First-principles data

formula  symmetry  system  functional  atomic volume [Å3/atom]  experimental value
T′-La<sub>2</sub>PdO<sub>4</sub>  -  -  DFT (PBE)  15  volume = 14.82 Å³/atom (diffraction)
ZrN  P63/mmc  -0.8% biaxial strain in the (0001) plane  PET-OMAD-S (machine-learned potential)  12  unstrained ZrN (Fm-3m): volume = 11.99 Å³/atom (diffraction)
TaSbO<sub>5</sub>  #38  -  DFT (PBE)  14  -
ordered Ta<sub>0.5</sub>Nb<sub>0.5</sub>P  #8  under an applied pressure of 12 GPa  DFT (PBE)  15  -
CoAg  #166  under an applied pressure of 3 GPa  MACE-MPA-0 (machine-learned potential)  14  -
Ti<sub>3</sub>IrSi<sub>4</sub>  #6  +0.5% (001) biaxial strain  DFT (PBEsol)  14  -
BaPd<sub>2</sub>Sb<sub>2</sub>  #123  -2% (001) biaxial strain  DFT (PBEsol)  24  -
ordered Mg<sub>0.5</sub>Zn<sub>0.5</sub>Cl<sub>2</sub>  #10  -  PBE+D3(BJ)  22  -